Simulation summary

Formula	Symmetry	System	Theory	Remark	Result	experimental value
CdCu2PbSe3S	Cm	(010)-oriented surface	DFT (r2SCAN)	-	surface energy 0.33 J/m²	-
Ta3HfC4	Cmmm	(021)-oriented surface	DFT (r2SCAN)	-	surface energy 1.79 J/m²	-
MnCd2O4	Pbam	(101)-oriented surface	HSE06, as a correction to r2SCAN+rVV10	-	ionisation energy by HSE06 6.18 eV; electron affinity by HSE06 at the most stable face 3.63 eV	-
MnHfGe	P-62m	neutral Mn vacancy, Mn-rich	DFT (r2SCAN)	-	defect formation energy 1.85 eV	-
Rh3Mg	Imm2	-	DFT (r2SCAN)	-	density 9.79 g/cm³; energy above competing phases -11 meV/atom; cohesive energy 4.76 eV/atom; states at Fermi level 0.59 per eV per atom	-
TiS3	P21/m	-	hybrid DFT (HSE06)	-	calculated least direct gap 1.10 eV	band gap = 0.9 eV (77 K, photocurrent spectroscopy)
NiCoSi4	R-3m	Rh as a dilute alloying solute	DFT (r2SCAN)	-	heat of solution of Rh -1.49 eV; heat of solution of Rh at saturation 0.23 eV; change of volume by one atom of Rh 7.5 Å³	-
Mg6YCa	P4/mmm	-	DFT (r2SCAN)	-	bulk modulus 37 GPa	-
TaAu	P4/mmm	-	DFT (r2SCAN)	-	density 18.12 g/cm³; energy above competing phases 103 meV/atom; cohesive energy 5.73 eV/atom; states at Fermi level 0.59 per eV per atom	-
InCuTeS	I212121	-	a search for surface states (r2SCAN)	may differ on a face or cut of like energy; a narrow gap among heavy atoms, without spin-orbit coupling	calculated semilocal surface band gap 0.21 eV	-
Sr2AlNbO6	Fm-3m	-	DFT (r2SCAN)	-	energy of formation -3.31 eV per atom	-
NbHfN2	P4/mmm	-	DFT (r2SCAN)	-	volume 11.2 Å³ per atom	-
Ti4ZrN	C2/c	Co interstitial	DFT (r2SCAN)	-	binding energy of one added Co atom -0.90 eV; volume that one added Co atom takes up 13.2 Å³; change of the cell's net moment with one Co atom added 0.00 μB	-
CaSi7P10	P1	-	DFT (r2SCAN)	-	density 2.49 g/cm³; energy above competing phases 23 meV/atom; cohesive energy 4.12 eV/atom	-
Sn2Cd2AsP3	C2	-	DFT (r2SCAN)	-	volume 26.2 Å³ per atom	-
GaBi7Ge8Te20	P3m1	-	r2SCAN+D4	-	volume 31.4 Å³ per atom	-
half-Heusler SnPtMn	F-43m	-	DFT (r2SCAN)	-	bulk modulus 115 GPa	-
Co3FeZr2	R-3m	-	DFT (r2SCAN)	51% if the elements aren't told apart	share of the equilibrium shape on its main form of face 26 %	-
V4Pd5	Immm	-	DFT (r2SCAN)	-	volume 14.6 Å³ per atom	-
PtPr2O4	Cmce	-	DFT (r2SCAN)	-	volume 14.9 Å³ per atom	-
W2Cs3N5	I41	-	DFT (r2SCAN)	-	energy of formation -0.64 eV per atom	-
In3Ni2Ca3	C2/m	-	DFT (r2SCAN)	-	volume 23.7 Å³ per atom	-
V2TiN	P4/nmm	(001)-oriented surface	DFT (r2SCAN)	-	adsorption energy of whole NH3 in r2SCAN -0.71 eV	-
Ga3Nd	P63/mmc	-	DFT (r2SCAN)	-	shear modulus 47 GPa; Young's modulus 115 GPa	-